Simulation summary

## hcp Ru in P63/mmc, +3% uniaxial strain along [0001]
r²SCAN results
V/N: 14 Å³ per atom
lab value: unstrained Ru (P63/mmc): volume = 13.57 Å³/atom (diffraction)

## Ca1 Pb2 S5 Sn2 in Imm2, #44
r2SCAN+rVV10 results
average electron effective mass: 0.24 m_e

## As1 Ge2 P3 Zn2 in C2, #5
r2SCAN+SOC results
remark: doubtful
average electron effective mass: 0.23 m_e

## Mn2SnSe4 in Cmmm
GGA-PBEsol results
formation energy: -0.3 eV atom⁻¹

## RbPN2 in Fd-3m
r²SCAN results
wavenumber of the lowest-lying optical phonon at the Brillouin zone centre (negative if imaginary): -56.12 cm-1

## Ga1 Ge1 K1 Se4 in I-4, #82
HISS results
calculated E$_{gap}$: 3.6 eV
lab value: Ga1 Ge1 K1 Se4 (monoclinic): band gap = 2.32 eV

## Pd1 Si5 W4 in P4/mmm, #123
r²SCAN results
formation energy: 0.1 eV atom⁻¹

## Pt2AgAu5 in I4/mmm, -3% uniaxial strain along [110], other dimensions held
EAM (force field) results
remark: without LO-TO splitting
highest phonon wavenumber at q = 0 (without LO–TO splitting): 180 cm-1

## As1 In6 P5 in Pmm2, #25
LAK results
remark: doubtful: it includes the strain energy of another functional's geometry
formation energy: -0.5 eV atom⁻¹

## BaAuIn2Ge in I4mm
OFR2 results
calculated E$_{gap}$: 0.0 eV

## Co1 Ge1 V1 in P6$_3$/mmc, #194, -2.4% isotropic strain within the (0001) plane
r²SCAN results
wavenumber of the lowest-lying optical phonon at the Brillouin zone centre (negative if imaginary): -103.8 cm-1

## Pt4Si3Ge5 in P-43m
HSE results
calculated E$_{gap}$: 0.0 eV

## Ga2AlAs3 in I-4m2
GGA-PBEsol results
remark: doubtful: two programs disagree under PBEsol
c-axis lattice thermal conductivity at 300 K: 25.55 W/mK

## Mg2AuAg in Fm-3m
r²SCAN results
lattice constant a: 6.559 angstrom
density ρ: 8.319 g cm⁻³
mean nearest-neighbour distance: 2.840 angstrom

## SnGe2O6 in P-31m
HSE06+BSE results
refractive index at 589 nm including excitonic effects: 2.029

## GaTaO4 in F-43m
HSE results
calculated lowest direct bandgap: 6.397 eV

## Al2 B1 Ga1 P4 in R3m, #160, +2.4% isotropic strain within the (0001) plane
r²SCAN results
strain component in the direction normal to (0001): -1.011 %

## Bi2 O2 Se1 in I4/mmm, #139, +1% isotropic strain within the (100) plane
HISS results
wavenumber of the lowest-lying optical phonon at the Brillouin zone centre (negative if imaginary): -36.60 cm-1

## CaSnS3 in R-3c
revTPSS results
calculated E$_{gap}$: 0.6 eV
lab value: CaSnS3 (orthorhombic, Pnma): band gap = 1.72 eV (film)

## delta-AuSn in P63/mmc
r²SCAN results
resistivity ρ at 300 K: 12 μΩ cm
lab value: resistivity = 8 μΩ cm (298 K)

## Be4 S3 Se3 Zn2 in P3m1, #156
HSE results
calculated lowest direct bandgap: 3.568 eV
hole conductivity effective mass (directional harmonic mean): 0.469 m_e

## Fe1 O1 Sc3 in Pm-3m, #221, -1% isotropic strain within the (111) plane
r²SCAN results
magnetic moment per atom: 0.2 Bohr magnetons per atom

## ordered Ge$_{0.625}$Si$_{0.375}$ in R3m, #160
GFN1-xTB (tight binding) results
calculated lowest direct bandgap: 0.796 eV

## Rh1 Sn2 in Fm-3m, #225, -2% isotropic strain within the (001) plane
r²SCAN results
wavenumber of the lowest-lying optical phonon at the Brillouin zone centre (negative if imaginary): 131.9 cm-1